DFT results

Q: What does MACE-MPA-0 (machine-learned potential) give for rhombohedral chromium titanium silicide Cr$_3$TiSi$_4$ (R3, no. 146)?
A: The ΔE$_f$ is -0.38 eV/atom.

Task: estimate the SevenNet-0 (machine-learned potential) result for rhombohedral Zn$_2$SnGeO$_6$ (R3, no. 146).
Answer: frequency of the lowest Γ-point optical mode (negative values denote imaginary frequencies) 99.16 cm⁻¹

Task: estimate the r2SCAN meta-GGA result for tetragonal Sn$_2$CGe (P$\bar{4}$m2, no. 115) (external pressure of 6 GPa).
Answer: frequency of the lowest Γ-point optical mode (negative values denote imaginary frequencies) 71.30 cm⁻¹

Q: What does TPSS give for tetragonal lutetium niobate (LuNbO$_4$) (P$\bar{4}$m2, no. 115)?
A: The calculated minimum direct energy gap is 2.084 eV.

Q: What does HSE06@PBE give for InGaS2 (R3m) (+2% biaxial strain in the (0001) plane, other dimensions held)?
A: The calculated bandgap is 1.25 eV.

Task: estimate the MACE-MPA-0 (machine-learned potential) result for monoclinic Sn$_3$SiGe$_4$ (Cm, no. 8) (+0.5% (001) biaxial strain).
Answer: atomic volume 27.5 Å^3/atom

Q: What does SevenNet-l3i5 (machine-learned potential) give for Lu2ScAlO6 (R-3)?
A: The elastic constant C$_{44}$ is 59.30 GPa, the ν$_H$ is 0.262, the longitudinal wave velocity of the polycrystalline aggregate is 5.733 km/s, the aggregate shear-wave velocity V$_S$ is 3.254 km/s and the θ$_D$ from elastic constants is 477.1 K.

Task: estimate the PBE0 result for hexagonal gallium scandium nitride GaScN$_2$ (P$\bar{6}$m2, no. 187).
Answer: calculated minimum direct energy gap 2.285 eV

Q: What does DFT (PBE) give for TaNb5C6 (R32) (at 3 GPa)?
A: The atomic volume is 11.5 Å^3/atom.

Task: estimate the WC result for Pb2ZrTiO6 (P4mm).
Answer: calculated minimum direct energy gap 2.784 eV

Task: estimate the DFT (PBE) result for tetragonal lanthanum cobalt aluminum oxide La$_2$CoAlO$_6$ (P4/mmm, no. 123) (external pressure of 4 GPa).
Answer: net magnetization 0.00 Bohr magnetons per atom

Task: estimate the HSE06@PBE result for rhombohedral lead tin arsenide PbSnAs$_2$ (R3m, no. 160) (-0.8% (0001) biaxial strain) (remark: doubtful: the step to a band edge, which was taken from another method's bands, may not hold here).
Answer: calculated minimum direct energy gap 0.871 eV

Q: What does r2SCAN meta-GGA give for cubic sodium silicide (NaSi) (Fm$\bar{3}$m, no. 225) (remark: doubtful: it includes the strain energy of another functional's geometry)?
A: The ΔE$_f$ is 0.99 eV/atom.

Task: estimate the PET-OMat-S (machine-learned potential) result for orthorhombic WAl intermetallic (Cmme, no. 67).
Answer: atomic volume 15.9 Å^3/atom

Task: estimate the PET-OMat-S (machine-learned potential) result for rhombohedral zirconium tungsten molybdenum carbide ZrWMoC$_2$ (R3m, no. 160).
Answer: atomic volume 12.9 Å^3/atom

Q: What does rev-vdW-DF2 give for hexagonal WMoS$_2$Se$_2$ (P$\bar{6}$m2, no. 187) (+2.4% (0001) biaxial strain)?
A: The atomic volume is 20.1 Å^3/atom.

Q: What does PBE+D3(BJ) give for monoclinic tungsten molybdenum telluride W$_3$MoTe$_8$ (Pm, no. 6)?
A: The atomic volume is 24.6 Å^3/atom.

Q: What does GFN1-xTB (tight binding) give for 10H-silicon carbide (P3m1, no. 156) (uniaxial [0001] strain of +1%)?
A: The average electron effective mass is 0.60 m_e.
When unstrained SiC (α, wurtzite, P63mc) is measured, the electron mass is 0.6 m_e.

Task: estimate the PBE+D3(BJ) result for monoclinic tantalum tungsten sulfide TaW$_3$S$_8$ (Cm, no. 8) (-2% (100) biaxial strain).
Answer: calculated bandgap 0.00 eV

Task: estimate the DFT-LDA result for Cd₂AsBr (R3̄m).
Answer: atomic volume 23.6 Å^3/atom

Task: estimate the DFT (PBEsol) result for trigonal ZrSnS$_2$Se$_2$ (P$\bar{3}$m1, no. 164) (remark: doubtful: it includes the strain energy of another functional's geometry).
Answer: ΔE$_f$ -0.90 eV/atom

Task: estimate the DFT (PBE) result for tetragonal calcium lanthanum gallium oxide CaLaGaO$_4$ (I4mm, no. 107).
Answer: atomic volume 13.1 Å^3/atom
In experiments on CaLaGaO4 (Pna21), the volume is 15.49 Å³/atom (diffraction).

Q: What does DFT (PBEsol) give for hexagonal cobalt germanide Co$_3$Ge$_2$ (P$\bar{6}$m2, no. 187)?
A: The ΔE$_f$ is -0.16 eV/atom.

Q: What does DFT (PBE) give for trigonal magnesium zinc oxide MgZnO$_2$ (P3m1, no. 156) (+3.6% biaxial strain parallel to (0001), zero out-of-plane strain)?
A: The strain energy is 26.12 meV per atom and the avg. in-plane stress (+ = tension) is 8.988 GPa.

Q: What does DFT-LDA give for monoclinic iron cobalt boride FeCoB$_2$ (P2$_1$/m, no. 11) (remark: doubtful: it includes the strain energy of another functional's geometry)?
A: The ΔE$_f$ is -0.41 eV/atom.

Task: estimate the HSE06 hybrid DFT result for HfZrMo2O8 (P2/m).
Answer: calculated bandgap 2.86 eV

Task: estimate the r2SCAN meta-GGA result for tetragonal PbTiO$_2$S (P4/mmm, no. 123).
Answer: frequency of the lowest Γ-point optical mode (negative values denote imaginary frequencies) -314.0 cm⁻¹

Q: What does HSE06 hybrid DFT give for 1T-tin(IV) selenide (P$\bar{3}$m1, no. 164)?
A: The calculated bandgap is 1.01 eV.
Experimentally, it has a band gap of 1.0 eV.

Q: What does DFT-LDA give for orthorhombic calcium magnesium fluoride CaMgF$_4$ (Cmmm, no. 65) (uniaxial [100] strain of +3.6%)?
A: The calculated bandgap is 6.53 eV.

Q: What does PET-OMat-S (machine-learned potential) give for orthorhombic RuNiCu intermetallic (Fmm2, no. 42)?
A: The frequency of the lowest Γ-point optical mode (negative values denote imaginary frequencies) is -119.6 cm⁻¹.

Task: estimate the r2SCAN meta-GGA result for monoclinic sodium iron oxide Na$_4$FeO$_3$ (Cc, no. 9) (moments aligned ferromagnetically).
Answer: atomic volume 14.6 Å^3/atom
In experiments on Na4FeO3 (Cc), the volume is 14.99 Å³/atom (diffraction).

Task: estimate the AM05 result for MnP-type NiSi (Pnma).
Answer: density of states within about 0.2 eV of the Fermi energy 0.239 states/eV per atom